DFT-LDA gives Ni4In5Sn3 (P-43m) an electronic density of states near the Fermi level (within about 0.4 eV) of 0.354 states/eV per atom.

BEEF-vdW gives PdAlO2 (R-3m) a formation energy per atom of -2.05 eV/atom.

GGA-PBEsol gives Cr5Al4Si (P4/mmm, No. 123) a shear sound speed (polycrystalline) of 4.241 km s⁻¹ and a Debye temperature derived from elastic moduli of 594.4 K.

HSE predicts that Ga2S2Se (I41md) has a calculated direct gap Eg,dir of 3.478 eV.

HISS+SOC predicts that Ag2Pd3Zn (P4/mmm) has an electronic density of states near the Fermi level (within about 0.2 eV) of 0.188 states/eV per atom.

EAM (force field) predicts that Ti2W (I4/mmm, No. 139) (+3% biaxial strain parallel to (001)) has a lowest ω_opt(Γ) (< 0 if imaginary) of 183.3 cm-1.

GGA-PBEsol gives In2S3 (C2/m, No. 12) (+3% biaxial strain parallel to (001)) an E_strained − E_unstrained of 12.49 meV atom⁻¹ and a mean in-plane normal stress in the tension-positive convention of 2.748 GPa.

r²SCAN gives Cs4SiGeS6 (Cm) a mean bond length at the Si site for 4-fold coordination of 2.147 angstrom and a mean bond length at the Ge site for 4-fold coordination of 2.231 angstrom.

GGA-PBEsol gives Al2NP (P-4m2, No. 115) (under uniaxial strain of -1.6% in the [100] direction) a Drude plasma energy ħω_p averaged over directions of 1.962 eV, a direction-averaged ρλ of 61.40 10⁻¹⁶ Ω m², an E_strained − E_unstrained of 1.424 meV atom⁻¹ and a σ_uniaxial (tensile > 0) of -1.926 GPa.

GGA-PBEsol predicts that YRh3B2 (P6/mmm, No. 191) has a volume of 12.9 A^3/atom.

r²SCAN gives Sr2PbO4-type Cd2SnO4 ((100) plane strained biaxially by +2.4%, remaining dimensions unchanged) an E_strained − E_unstrained of 14.63 meV atom⁻¹ and a mean in-plane normal stress in the tension-positive convention of 7.235 GPa.

r²SCAN predicts that W2NiPt (Pmmm, No. 47) (in the W2RuPt lattice) has a bulk resistivity at room temperature of 38.5 micro-ohm cm.

HSE predicts that Mg6NiPtPd4 (I4/mmm) (+1.6% uniaxial strain along [001], other dimensions held) has an electronic density of states near the Fermi level (within about 0.4 eV) of 0.239 states/eV per atom, an E_strained − E_unstrained of 1.734 meV atom⁻¹ and a σ_uniaxial (tensile > 0) of 2.251 GPa.

MACE-MPA-0 (machine-learned potential) gives MgCd2PClI2 (Pm, No. 6) a volume of 34.7 A^3/atom.

PBEsol+SOC predicts that CrRu2Si (R-3m) has a magnetic moment of 0.00 Bohr magnetons per atom.

PBEsol+DMFT gives AuNi5Sn2 (I4/mmm, No. 139) a maximum dynamically screened moment of a d shell in the paramagnetic state of 0.082 Bohr magnetons, a max. instantaneous d moment of 0.998 Bohr magnetons and a mass enhancement factor of 1.478.

HISS gives Ti4CN3 (Pmmm, No. 47) (remark: without LO-TO splitting) a top zone-centre optical mode of 694 cm-1.

SevenNet-0 (machine-learned potential) gives ScGa3InN5 (Imm2, No. 44) a largest normal-mode wavenumber at the simulation cell's Brillouin-zone center of 577.7 cm-1.

LDA+SOC gives CsLaS2 (R3m, No. 160) a calculated direct gap Eg,dir of 2.605 eV.

r²SCAN predicts that SrAuSb (P-6m2, No. 187) (uniaxially strained by +1.6% along [11-20], zero transverse strain) (remark: without LO-TO splitting) has a top zone-centre optical mode of 142 cm-1.

GGA-PBEsol predicts that Mg2Cd2Hg2TeS5 (C2, No. 5) has a volume of 25.6 A^3/atom.

DFT-LDA predicts that KBiSTe (R3m, No. 160) has a CBM effective mass of 0.16 mₑ.

HSE predicts that ZnHgS2 (Pmn21, No. 31) ((001) plane strained biaxially by +1.5%, remaining dimensions unchanged) has a lowest ω_opt(Γ) (< 0 if imaginary) of 25.16 cm-1.

Measurements on InAs (wurtzite, P63mc) find a band gap of 0.44 eV (nanostructure, 300 K, polarized photocurrent spectroscopy). HSE gives wurtzite InAs (uniaxially strained by +2% along [11-20], zero transverse strain) a calculated direct gap Eg,dir of 0.300 eV, an E_strained − E_unstrained of 3.535 meV atom⁻¹ and a σ_uniaxial (tensile > 0) of 2.108 GPa.